Computed values

[MACE-MPA-0 (machine-learned potential)] L10 NiPt, Zn_Pt defect, 1 in 16: ΔE_sub = -0.6 eV
[r²SCAN] Bi5 Sn2 Sr4 in P-1, #2: average DOS within approximately ±0.4 eV of the Fermi level = 0.433 states/eV per atom
[r²SCAN] Ge1 Hg1 Te1 in P3m1, #156, neutral Vac_Hg defect, 27-atom cell: average DOS within approximately ±0.4 eV of the Fermi level = 0.113 states/eV per atom
[PET-OMat-S (machine-learned potential)] B2 Fe2 N3 Y3 in I4/mmm, #139, neutral Vac_B defect, 50-atom cell, from the pure elements: formation enthalpy = 2.9 eV
[EAM (force field)] Al1 Co2 Cu2 in R-3m, #166: shear modulus (VRH average) = 39.08 GPa, modulus of elasticity (Hill average) = 104.7 GPa, elastic tensor component C11 = 172.9 GPa, elastic tensor component C12 = 80.72 GPa, elastic tensor component C13 = 66.43 GPa, elastic tensor component C33 = 202.9 GPa
[GGA-PBEsol] AuSn₃Te₄ in R3m, #160, neutral Te on the Au site, supercell of 32 atoms: average DOS within approximately ±0.4 eV of the Fermi level = 0.312 states/eV per atom
[r²SCAN] Mo1 Ta2 in C2/m, #12: average DOS within approximately ±0.4 eV of the Fermi level = 0.823 states/eV per atom
[GGA-PBEsol] CsInBr3 in Fm-3m, (110) surface, 12.1 Å film: CBM depth below vacuum = 4.7 eV
[HSE06] magnesium germanium nitride (MgGeN2) in I-42d, #122, (110) surface, 6.6 Å film: calculated Eg^dir = 3.135 eV [measured: MgGeN2 (Pna21): band gap = 4.28 eV (film, optical transmittance)]
[GGA-PBEsol] In5As4Sb in Cm, neutral In interstitial, 30-atom cell, from the pure elements (remark: doubtful): formation enthalpy = 2.0 eV
[GGA-PBEsol] sodium tetrathiotantalate (Na3TaS4) in I-42m, #121, (100) surface, 15.4 Å film: calculated Eg^dir = 1.856 eV
[r2SCAN+rVV10] Ca2MgPAs in Cmc21, (100) surface, 8.4 Å film: specific surface energy = 1.2 J/m^2